Simulation summary

Within GGA-PBEsol, BaLaAuTe3 in P21/m is found to have a calculated smallest direct gap of 0.469 eV.

Within PET-MAD-S 1.6 (machine-learned potential), ScGaCu2O4 in P-3m1 (superlattice with 1/1 periodicity) is found to have a bulk modulus of 156 GPa.

Within HSE, CoPb2 in I4/mcm is found to have a density of states within about 0.2 eV of the Fermi level of 0.408 states/eV per atom, an elastic constant C11 of 158.2 GPa, an elastic constant C12 of 49.94 GPa, an elastic constant C13 of 46.37 GPa, an elastic constant C33 of 150.3 GPa and an elastic constant C44 of -3.52 GPa.

Within LDA, Pt2AgSn in Fm-3m is found to have an energy of formation of -0.23 eV per atom.

Within BLYP, TiW2 in Fd-3m is found to have a volume of 18.0 Å³ per atom.

SnO2 in P21 was studied in HISS (remark: doubtful), where its volume equals 24.2 Å³ per atom. Experiment gives SnO2 (P42/mnm) a volume of 11.92 Å³/atom (diffraction).

Within r²SCAN, HfW2MoSi4 in Pm is found to have a mean distance from the Mo site to its 7 nearest neighbours of 2.621 Å.

Within r²SCAN0, LiZn2GaS4 in I-42m is found to have a calculated smallest direct gap of 4.789 eV.

Within HSE, Sc4Au6CuAg in I4mm is found to have a volume of 18.1 Å³ per atom.

VMoSe2Te2 in P-6m2 was studied in rVV10, where its net moment equals 0.16 μB per atom.

ZrTi2O6 in Cm (at 10 GPa) was studied in r²SCAN, where its static permittivity equals 30.0.

Within GGA-PBEsol, MAX-phase V2CGe is found to have a volume of 11.5 Å³ per atom.